Calculated properties

Task: estimate the PBE0 result for Hg1 Se3 Te1 Zn3 (R3m, #160).
Answer: calculated band gap 1.74 eV

Task: estimate the HSE result for MgZn3S3Te (P3m1) (+6.75% shear strain between [0001] and [1-100]).
Answer: calculated band gap 1.33 eV

Q: What does SCAN give for AlAsS2 (P2/c) (at 6 GPa)?
A: The calculated band gap is 0.00 eV.

Q: What does HSEsol give for Cd5 Sn3 (P4/mmm, #123)?
A: The calculated band gap is 0.00 eV.

Q: What does HSE give for Al3 B1 P3 Sb1 (Amm2, #38)?
A: The calculated band gap is 1.37 eV.

Q: What does GGA-PBEsol give for Al6 Ta1 V1 (P4/mmm, #123)?
A: The calculated band gap is 0.00 eV.

Task: estimate the r²SCAN result for Co1 Ni1 Sn8 (C222, #21) (cell parameters taken from NiAuSn8).
Answer: calculated band gap 0.00 eV

Q: What does HSE give for F4 H1 Na5 (C2/m, #12)?
A: The calculated band gap is 5.63 eV.

Task: estimate the HSE result for SrLaZn2Si2 (Pmma).
Answer: calculated band gap 0.00 eV

Task: estimate the LDA+SOC result for C2 Ta1 (P6/mmm, #191) (cell parameters taken from TaB2).
Answer: calculated band gap 0.00 eV

Q: What does BLYP+D3 give for Cl2 O1 Se1 (P21/m, #11) (P = 0.5 GPa)?
A: The calculated band gap is 1.83 eV.

Q: What does HSE give for Lu3 S4 (I-43d, #220)?
A: The calculated band gap is 0.00 eV.

Task: estimate the LDA result for chalcopyrite-type CuPN2.
Answer: calculated band gap 1.85 eV

Task: estimate the GW (G0W0 from r2SCAN) result for Ba1 Pt1 S3 (P63/mmc, #194).
Answer: calculated band gap 1.81 eV

Task: estimate the HSE result for Cs3 I2 O1 Rb1 (Immm, #71).
Answer: calculated band gap 1.98 eV

Q: What does HSE give for TiZrO4 (C2/m)?
A: The calculated band gap is 4.71 eV.
Experiment gives TiZrO4 (alloy, Pbcn) a band gap of 3.65 eV (diffuse reflectance at room temperature).

Task: estimate the GGA-PBEsol result for Cd4 S3 Se4 Sn3 (R3m, #160) (cell parameters taken from Sn3Ge4S3Se4).
Answer: calculated band gap 0.00 eV

Task: estimate the r²SCAN result for C1 Ge4 Si7 (P3m1, #156).
Answer: calculated band gap 0.00 eV

Task: estimate the HSE result for Cl4 Cs2 O2 U1 (C2/m, #12).
Answer: calculated band gap 4.26 eV

Q: What does optB88-vdW give for C6H14P4O4Te2 (P-1, #2) (+2.4% (001) biaxial strain, out-of-plane dimension fixed)?
A: The calculated band gap is 0.61 eV.

Q: What does r²SCAN give for B19 WIr (+2.4% [001] uniaxial strain)?
A: The calculated band gap is 0.00 eV.

Task: estimate the TM result for Ta3V3N10 (Amm2) (-0.5% biaxial strain in the (001) plane).
Answer: calculated band gap 0.53 eV

Q: What does TM give for Fe3GeO4 (I-42m) (on the lattice of Cu3GeO4)?
A: The calculated band gap is 0.00 eV.

Q: What does GGA-PBEsol give for Ga1 Se2 Y3 (Immm, #71) (P = 6 GPa)?
A: The calculated band gap is 0.00 eV.